First-principles data

Task: estimate the HSE06 hybrid DFT result for Ca3Ag2Ge (space group P4/mmm).
Answer: energy of formation -0.36 eV/atom

Q: What does GGA-PBEsol give for HfGe (space group P6_3/mmc) (starting from the NiAs-type structure)?
A: The energy of formation is -0.52 eV/atom.

Task: estimate the r2SCAN meta-GGA result for SrBa2TeS2 (space group Cm).
Answer: energy of formation -2.28 eV/atom

Task: estimate the MACE-MPA-0+D3(BJ) (machine-learned potential) result for In2Br4ICl (space group Cm).
Answer: energy of formation -1.13 eV/atom

Task: estimate the BLYP result for MoNbTiN3 (space group Cm) (remark: doubtful: it includes the strain energy of another functional's geometry).
Answer: energy of formation -0.93 eV/atom

Task: estimate the MACE-MPA-0 (machine-learned potential) result for PtY (space group P6_3/mmc).
Answer: energy of formation -1.19 eV/atom
In experiments on PtY (Pnma), the formation enthalpy is -208 kJ/mol (powder, direct synthesis calorimetry at 1473 K).

Task: estimate the r2SCAN meta-GGA result for Cu3Ni (space group R-3m).
Answer: energy of formation 0.07 eV/atom

Q: What does r²SCAN+rVV10 give for ZnB2O4 (space group C2/c)?
A: The energy of formation is -2.34 eV/atom.

Task: estimate the DFT-LDA result for Al2Au2MgBa (space group P-3m1).
Answer: energy of formation -0.62 eV/atom

Task: estimate the HSE06 hybrid DFT result for WVHf (space group P4/nmm).
Answer: energy of formation 0.13 eV/atom

Task: estimate the DFT-LDA result for Pt3Ti2Ca (space group P4/mmm) (remark: doubtful: it includes the strain energy of another functional's geometry).
Answer: energy of formation -0.87 eV/atom

Task: estimate the PET-OMAD-S (machine-learned potential) result for AgTi6Sb2 (space group P-62m).
Answer: energy of formation -0.29 eV/atom

Q: What does SOGGA11 give for Al2RuCa (space group P4/mmm)?
A: The energy of formation is -0.41 eV/atom.

Task: estimate the MS0 result for Fe7MnN2 (space group I4/mmm) (remark: not the ground state; doubtful: it includes the strain energy of another functional's geometry).
Answer: energy of formation 0.00 eV/atom

Q: What does GGA-PBEsol give for Cu3KO2 (space group P2)?
A: The energy of formation is -0.60 eV/atom.

Task: estimate the rev-vdW-DF2 result for Pt4MoHf (space group Pmmm) (remark: doubtful: it includes the strain energy of another functional's geometry).
Answer: energy of formation -0.69 eV/atom

Task: estimate the rVV10 result for CaAs2 (space group Cmcm) (remark: doubtful: it includes the strain energy of another functional's geometry).
Answer: energy of formation -0.68 eV/atom

Task: estimate the r2SCAN meta-GGA result for La2Mg3Ba (space group P4/mmm).
Answer: energy of formation -0.09 eV/atom

Q: What does OFR2 give for HfLa2BaO6 (space group R3)?
A: The energy of formation is -3.42 eV/atom.

Task: estimate the GGA-PBEsol result for GaScZnS3Te (space group P1).
Answer: energy of formation -0.91 eV/atom

Task: estimate the GGA-PBEsol result for AlTi3Ru2 (space group Amm2) (remark: doubtful: it relaxed to a cell whose proportions differ from the given one's by over 8%).
Answer: energy of formation -0.53 eV/atom

Task: estimate the vdW-DF3-opt1 result for CuMgP (space group P-62m).
Answer: energy of formation -0.45 eV/atom

Q: What does GGA-PBEsol give for VIr3 (space group P63/mmc)?
A: The energy of formation is -0.51 eV/atom.

Q: What does HSE06 hybrid DFT give for NbTiGe (space group I4/mmm) (remark: doubtful: it includes the strain energy of another functional's geometry)?
A: The energy of formation is -0.61 eV/atom.

Task: estimate the MS-B86bl result for RhZr2 (space group I4/mcm).
Answer: energy of formation -0.60 eV/atom

Task: estimate the MACE-MPA-0 (machine-learned potential) result for CsKLi2O2 (space group Cm).
Answer: energy of formation -1.46 eV/atom

Q: What does GGA-PBEsol give for PbCd3Se4 (space group R3m)?
A: The energy of formation is -0.48 eV/atom.

Task: estimate the PET-OMat-S (machine-learned potential) result for Mg2Zn4Se5Te (space group P3m1).
Answer: energy of formation -0.83 eV/atom

Task: estimate the r2SCAN meta-GGA result for AlMoW4 (space group P4/mmm).
Answer: energy of formation 0.10 eV/atom

Q: What does RPA@r²SCAN give for BiNa2Cs (space group Fm-3m)?
A: The energy of formation is -0.48 eV/atom.

Task: estimate the AM05 result for AuAgCs6O2 (space group P-6m2) (remark: doubtful: it includes the strain energy of another functional's geometry).
Answer: energy of formation -0.62 eV/atom

Task: estimate the r2SCAN meta-GGA result for LuPd2Si2 (space group I4/mmm).
Answer: energy of formation -0.92 eV/atom